Calculated properties

SnIn2MgN4 (Pm, no. 6)
functional: MACE-MPA-0 (machine-learned potential)
polycrystalline shear modulus in the Voigt-Reuss-Hill approximation: 55.86 GPa
Young's modulus (Voigt–Reuss–Hill average): 145.6 GPa
highest Gamma-point phonon wavenumber of the calculated cell: 599.9 cm-1

Al3P2As (P3m1, no. 156), Ge at the Al position (next to 4 P), on 1 of 12 sublattice sites
functional: PBE
remark: doubtful
cell spin magnetic moment: 0.444 μ_B
largest local magnetic moment (spin contribution): 0.051 μ_B

MnP-type nickel monosilicide, (001) surface plane, 5.5 Å thick film
functional: PBE
remark: doubtful: it includes the strain energy of another functional's geometry
surface energy γ: 1.95 J/m2

MnP-type tungsten monophosphide, neutral P vacancy defect, 32-atom cell, P-rich growth conditions
functional: r2SCAN
remark: doubtful: it includes the strain energy of another functional's geometry
ΔE_f: 3.28 eV

Zn2Hg2Cd3Te7 (R3m, no. 160)
functional: PBE
computed HOMO-LUMO gap: 0.000 eV

Ga3AlN4 (P3m1), (11-20) surface, 4.8 Å film
functional: PBEsol
EA: 4.29 eV

ordered Ga0.75Al0.25As (I222, no. 23), Zn at the Al position, doped at 1 in 4, biaxially strained by +0.5% in the (100) plane
functional: PBEsol
energy of substitution: 0.94 eV

Bi2BrI5 (Cm)
functional: PET-OMAD-S+D3(BJ) (machine-learned potential)
K_0: 16 GPa

PbSi2Ge3 (I-4m2)
functional: PBEsol
unit-cell edge length a: 4.074 Å
c lattice constant: 17.59 Å
crystal density: 5.474 g/cc
mean nearest-neighbour distance: 2.473 Å
mean separation ⟨d⟩ between lead and its 4 closest neighbors: 2.659 Å

Ti2Pb2P3F3 (P2/m, no. 10), C at the P position (site 1 of 2), on 1 of 9 sublattice sites
functional: PBEsol
N(E) within ~0.4 eV of E_F: 0.405 states/eV per atom

ordered Ga0.5Al0.5P0.5Sb0.5 (P3m1, no. 156), (11-20) surface plane, 4.1 Å thick film
functional: PBE
computed smallest direct gap: 1.734 eV

MoIrO5 (Amm2, no. 38), (010) surface plane, 3.9 Å thick film
functional: revPBE
remark: doubtful: it includes the strain energy of another functional's geometry
surface energy γ: 0.34 J/m2

InTaScC (P-6m2, no. 187), neutral interstitial O atom, pure-element reservoirs, 32-atom supercell
functional: PBE
remark: doubtful: it includes the strain energy of another functional's geometry
ΔE_f: -3.33 eV

FeGa3 (iron trigallide) (P4_2/mnm, no. 136)
functional: MACE-MPA-0 (machine-learned potential)
enthalpy of formation: -0.22 eV per atom
measured: formation enthalpy = -99.2 kJ/mol (powder, 298 K, direct synthesis calorimetry)

rock-salt PbSe (Fm-3m), P substituting for Se, 1 in 16
functional: r2SCAN
unit-cell edge length a: 6.151 Å
average distance from the dopant site to its 6 nearest neighbors: 2.956 Å
change in average atomic volume: -1.320 %

AlGaInAs3 (P3m1, no. 156), (11-20) surface plane, 8.2 Å thick film
functional: HSEsol
computed smallest direct gap: 1.944 eV

Mg4ZnO5 (C2/m), (100) surface, 17.2 Å film
functional: MACE-MPA-0 (machine-learned potential)
surface energy γ: 2.52 J/m2

GeCrTe3 (R-3, no. 148), 2D slab, 2L
functional: LDA+U
IP: 5.11 eV

LuCaNa3Se4 (P-43m, no. 215), neutral Na-on-Ca antisite, pure-element reservoirs, 36-atom supercell
functional: SevenNet-0 (machine-learned potential)
ΔE_f: 1.04 eV

Ta2WMoS8 (Pmm2), neutral Ta vacancy (site 1 of 2), 24-atom cell, from the pure elements
functional: PBE+D3(BJ)
ΔE_f: 6.38 eV

Mo2ReS5Se (Cm), sheet, 2 layers
functional: LDA
N(E) within ~0.2 eV of E_F: 0.517 states/eV per atom

Pb2SSe (P4/nmm), neutral Cu interstitial, 32-atom cell, from the pure elements
functional: rev-vdW-DF2
ΔE_f: 1.20 eV

GaAlFeMnF10 (Cm, no. 8)
functional: HSE06
largest local magnetic moment (spin contribution): 4.176 μ_B

Mo3Se2S4 (P1, no. 1), 2D slab, 2L
functional: HSE06@PBE
computed bandgap energy: 1.69 eV

Al3YO6 (R3, no. 146)
functional: LDA
enthalpy of formation: -3.48 eV per atom

WTaSe2Te2 (P3m1, no. 156), S at the Te position (next to 3 Ta), on 1 of 8 sublattice sites
functional: r2SCAN+D3(BJ)
unit-cell edge length a: 3.472 Å
c lattice constant: 13.49 Å
average distance from the dopant site to its 3 nearest neighbors: 2.432 Å
change in average atomic volume: -1.444 %

AlB2 (aluminium diboride), (10-11) surface slab, approximately 12 Å thick
functional: PBEsol
E_vac − E_F: 4.58 eV

ordered Mg0.2Zn0.8S (Imm2, no. 44)
functional: PBEsol
⟨ε_∞⟩: 5.652
static refractive index n(0) averaged over directions: 2.377

CSi3 (P2_1/m, no. 11)
functional: PBEsol
N(E) within ~0.4 eV of E_F: 0.200 states/eV per atom
highest Gamma-point phonon wavenumber of the calculated cell: 812.9 cm-1

Ni3Co3Sb2 (P4mm, no. 99), Cu at the Ni position (next to 4 Co, 4 Ni and 4 Sb), dopant: Cu, 8.33%
functional: PBEsol
unit-cell edge length a: 3.677 Å
c lattice constant: 7.290 Å
average distance from the dopant site to its 12 nearest neighbors: 2.604 Å
change in average atomic volume: 0.410 %

zinc blende aluminium phosphide
functional: MACE-MPA-0 (machine-learned potential)
cell volume per atom: 20.7 Å³ per atom

Ni3InBi (P-6m2)
functional: TPSS
N(E) within ~0.4 eV of E_F: 0.676 states/eV per atom